DFT results

When LaRhPtGe₂ (lanthanum rhodium platinum germanide) [P4/nmm] is calculated with r2SCAN, the electrons per atom (filled shells, La 5d) is 2.1, the band centre from the Fermi level (filled shells, La 5d) is -2.89 eV, the electrons per atom (filled shells, La 4f) is 0.2, the band centre from the Fermi level (filled shells, La 4f) is -2.18 eV, the electrons per atom (filled shells, Rh 4d) is 8.4 and the band centre from the Fermi level (filled shells, Rh 4d) is -2.92 eV.

When the Zr-Co-Ni compound Zr₃Co₇Ni₂ [R3̄m] is calculated with r2SCAN, the mean Bader basin volume (Zr) is 13.7 Å³, the mean Bader basin volume (Co) is 13.4 Å³ and the mean Bader basin volume (Ni) is 12.7 Å³.

When LaCmS₃ [Pnma] is calculated with r2SCAN, the energy above hull is 0.0 meV/atom, the cohesive energy is 5.72 eV/atom, the density is 6.64 g/cm³, the net moment is 0.00 μB per formula unit and the formation energy with spin-orbit coupling is -2.391 eV/atom.

When the Hf-Co compound Hf₂Co₇ [Fmmm] is calculated with r2SCAN, the electrons per atom (filled shells, Hf 5d) is 3.3, the band centre from the Fermi level (filled shells, Hf 5d) is -2.84 eV, the electrons per atom (filled shells, Co 3d) is 7.8 and the band centre from the Fermi level (filled shells, Co 3d) is -2.70 eV.

We ran r2SCAN on LiCu₃MnSe₄ (lithium copper manganese selenide) [P4̄3m] and found that its net moment is 0.33 μB/atom.

We ran r2SCAN on the Hf-Ta-Fe compound Hf₃TaFe₈ [R3m] and found that its mean Bader basin volume (Hf) is 14.0 Å³, its mean Bader basin volume (Ta) is 16.7 Å³ and its mean Bader basin volume (Fe) is 14.0 Å³.

We ran r2SCAN on the Ba-Pd-Au-Al compound Ba₂PdAu₃Al₄ [P4̄m2] and found that its energy of formation is -0.66 eV/atom.

When GdCrVO₆ (gadolinium chromium vanadium oxide) [Cc] is calculated with HSE06, the calculated band gap is 2.45 eV.

We ran r2SCAN on the Ti-Zn-Sn compound Ti₂Zn₂Sn [Cmmm] and found that its nearest neighbours (Zn–Zn) is 2.41 Å, its nearest neighbours (Zn–Sn) is 2.66 Å and its nearest neighbours (Ti–Zn) is 2.78 Å.

When TlMgPuCl6 [P-31c] is calculated with r2SCAN+rVV10, the site moments (Pu) is 4.71 μB.

When Ni₅SiTe₂ [I4/mmm] is calculated with r2SCAN+rVV10, the elastic constant (C11) is 151 GPa, the elastic constant (C12) is 8.7 GPa, the elastic constant (C13) is 33.3 GPa, the elastic constant (C33) is 58.5 GPa, the elastic constant (C44) is 36.2 GPa and the elastic constant (C66) is 46.4 GPa.

We ran r2SCAN on AgCu₂TeS [P2₁/m] and found that its reflectance (450 nm) is 26 %, its reflectance (550 nm) is 23 %, its reflectance (633 nm) is 13 % and its reflectance (650 nm) is 11 %.

When CsIn5Br6 [C2/m] is calculated with r2SCAN+rVV10, the energy above hull is 75 meV/atom, the cohesive energy is 2.80 eV/atom and the density is 4.56 g/cm³.

We ran r2SCAN+rVV10 on C₈H₅BF₃IO₄ [P1̄] and found that its nearest neighbours (O–I) is 2.05 Å.

When Ag2B4O7 [P-1] is calculated with r2SCAN, the electron density of states mass is 0.64 m_e, the effective density of conduction states at 300 K is 1.3e+19 per cm³, the distance to the next conduction band is 1.02 eV, the hole mass is 42 m_e, the hole density of states mass is 18 m_e and the effective density of valence states at 300 K is 1.9e+21 per cm³.

When PdPtAuBi [F-43m] is calculated with r2SCAN, the states at Fermi level with spin-orbit coupling is 0.53 per eV per atom.

When Sr₂AlH₇ (strontium aluminum hydride) [C2/c] is calculated with r2SCAN, the nearest neighbours (Al–H) is 1.71 Å and the nearest neighbours (Sr–H) is 2.42 Å.

We ran r2SCAN on the V-Fe-Rh-Pt compound VFeRhPt [Pmmm] and found that its nearest neighbours (Fe–Pt) is 2.65 Å and its nearest neighbours (V–Rh) is 2.65 Å.

As measured, SbF3 (Ama2) has a refractive index of 1.615 (powder, at 589 nm, middle principal value, grain immersion in white light) and a refractive index of 1.574 (at 589 nm, least principal value). When antimony trifluoride [Ama2] is calculated with r2SCAN shifted to the HSE06 gap with spin–orbit coupling, the refractive index at 589 nm (along a) is 1.77, the refractive index at 589 nm (along b) is 1.70 and the refractive index at 589 nm (along c) is 1.72.

We ran r2SCAN+U+rVV10 on Cs₂MoBr₄Cl₂ [C2/m] and found that its electron density of states mass is 3.8 m_e, its effective density of conduction states at 300 K is 1.9e+20 per cm³, its distance to the next conduction band of its spin is 1.36 eV, its hole mass is 3.7 m_e, its hole density of states mass is 3.7 m_e and its effective density of valence states at 300 K is 1.8e+20 per cm³.

We ran r2SCAN+U on WMoF6 [R-3] and found that its field gradient Vzz (W) is -3.78 ×10²¹ V/m², its field gradient's asymmetry (W) is 0.00, its field gradient Vzz (Mo) is -1.24 ×10²¹ V/m², its field gradient's asymmetry (Mo) is 0.00, its quadrupole coupling size (Mo) is 0.659 MHz and its highest NQR line (Mo) is 0.198 MHz.

When RbNa₄Br₅ (rubidium sodium bromide) [C2/m] is calculated with HSE06, the calculated least direct gap is 5.35 eV, the calculated band gap with spin-orbit coupling is 5.17 eV and the calculated least direct gap with spin-orbit coupling is 5.17 eV.

We ran r2SCAN+rVV10 shifted to the HSE06 gap on RbAs₄O₆F [P6/mmm] and found that its refractive index at 589 nm (across c) is 1.87 and its refractive index at 589 nm (along c) is 1.74.

When the Co-Ni-Pt-Cu compound CoNi₂Pt₄Cu [P4mm] is calculated with r2SCAN, the states at Fermi level with spin-orbit coupling is 0.85 per eV per atom and the cohesive energy with spin-orbit coupling is 4.91 eV/atom.